Benchmark for C4H6Cl2CuN2O2 (Pc)

Volume. Experiment gives 10.95 Å³/atom (100 K, diffraction). Calculations give 10.55 Å³/atom with r²SCAN+rVV10.